Ba₂CdAs₂ (No. 36) by r2SCAN → volume 32.9 Å³/atom; vs measured: volume 32.18 Å³/atom (150 K, diffraction)
beta-CaB₄O₇ by G0W0 from r2SCAN, before the exciton → calculated band gap by G0W0, before the exciton 10.65 eV